First-principles data

In3BN4 [#156] / MACE-MPA-0 (machine-learned potential) / mean atomic volume: 14 Å^3/atom
V (vanadium) [#229] / r2SCAN meta-GGA / mean atomic volume: 13 Å^3/atom; vs measured: volume = 13.82 Å³/atom (diffraction)
PbTi2SnO6 [Fm-3m] / GGA-PBEsol / mean atomic volume: 12 Å^3/atom
ZrTiO4 (zirconium titanate) [#115] / rigid-ion Morse (force field) / mean atomic volume: 11 Å^3/atom
MgLaYO4 [#107], at 4 GPa / WC / mean atomic volume: 12 Å^3/atom
KTlI2 [#123] / MACE-MPA-0 (machine-learned potential) / mean atomic volume: 40 Å^3/atom
2H-copper gallium oxide, +1.6% biaxial strain in the (0001) plane / DFT-LDA / mean atomic volume: 11 Å^3/atom; vs measured: unstrained CuGaO2 (R-3m): volume = 11.32 Å³/atom (diffraction)
Al3Ga2Sb3As2 [R3m] / LAK / mean atomic volume: 28 Å^3/atom